First-principles data

- Al2MgCa2Se6 (P1, triclinic): HSE06 atomic volume 30.0 A^3/atom
- SnSr2I6 (C2/m, monoclinic), under biaxial strain of +3% in the (001) plane: PET-OMat-S+D3(BJ) (machine-learned potential) lowest ω_opt(Γ) (< 0 if imaginary) 16.71 cm^-1
- TeSe3O (P1, triclinic), under biaxial strain of +1% in the (010) plane: PBEsol theoretical VBM–CBM gap 1.04 eV
- Hf2ZrN4 (C2/m): PBEsol theoretical VBM–CBM gap 0.87 eV
- corundum-type indium sulphide: GW (G0W0@r²SCAN) theoretical VBM–CBM gap 1.42 eV; vs experimental value: In2S3 (beta, tetragonal, I41/amd): band gap = 2.0 eV (single crystal, optical absorption)
- Ge3SnSeTe3 (P4/mmm, tetragonal): OFR2 ΔEf -0.08 eV atom⁻¹
- LaYGa2Al2 (P-3m1): PET-OMat-S (machine-learned potential) (remark: without LO-TO splitting) highest optical phonon frequency at Γ 330 cm^-1
- YInO3 (Pnma), +1.5% shear strain between [001] and [010]: SG4 relative permittivity εr (electronic contribution, averaged over directions) 4.627, polarization-averaged long-wavelength refractive index 2.151
- ordered ZnSe0.25Te0.75 (R3m, rhombohedral): HISS atomic volume 27.0 A^3/atom
- MgTiIrTl (F-43m): PET-OMAD-S (machine-learned potential) bulk modulus 142 GPa
- ordered Ge0.75Sn0.25 (P-4m2, tetragonal): optPBE-vdW density of states within about 0.2 eV of the Fermi energy 0.078 states/eV per atom
- NaBe4As3 (R-3m): optB86b-vdW atomic volume 16.1 A^3/atom
- Zn2BaCs2Se4 (C2/m, monoclinic): AM05 (remark: doubtful) hole effective mass (harmonic mean over directions) 0.939 m₀
- TaCs3O2S2 (Imm2, orthorhombic): PBE0-1/3 theoretical Eg (direct) 5.359 eV
- MgTi3Zr3Se2 (P-62m, hexagonal): r²SCAN density of states within about 0.2 eV of the Fermi energy 0.401 states/eV per atom
- Zn3CdS3Te (Cm, monoclinic), +1.5% uniaxial deformation along [100]: r²SCAN strain energy Es 1.107 meV atom⁻¹, axial stress under uniaxial loading (tensile positive) 1.034 GPa